Task: estimate the PBEsol+SOC result for In7SnPb (#149).
Answer: calculated band gap 0.00 eV

Task: estimate the DD-r2SCANH result for Cs2Rb2BeAsP (#160) (ε_biax = +1.5% in the (0001) plane).
Answer: calculated band gap 2.07 eV

Task: estimate the DFT-HSE06 result for CdGa2O4 (cadmium gallate) (#111).
Answer: calculated band gap 3.11 eV
In experiments on CdGa2O4 (Fd-3m), the band gap is 3.5 eV (powder, diffuse reflectance).

Q: What does DFT-HSE06 give for Rb2CdF2Br2 (I4/mmm)?
A: The calculated band gap is 4.64 eV.

Task: estimate the rev-vdW-DF2 result for Pb3GeO8 (#148).
Answer: calculated band gap 0.00 eV

Task: estimate the evGW0@r2SCAN result for tetragonal barium yttrium tantalate.
Answer: calculated band gap 5.49 eV
Experimentally, Ba2YTaO6 (Fm-3m) has a band gap of 4.6 eV (powder, diffuse reflectance).

Q: What does DFT-PBEsol give for ordered Mg0.625Cd0.125Zn0.25O (#123) (at 2.5 gigapascals)?
A: The calculated band gap is 0.94 eV.

Task: estimate the HSE06+D3(BJ) result for HgSb2S4 (#12).
Answer: calculated band gap 1.65 eV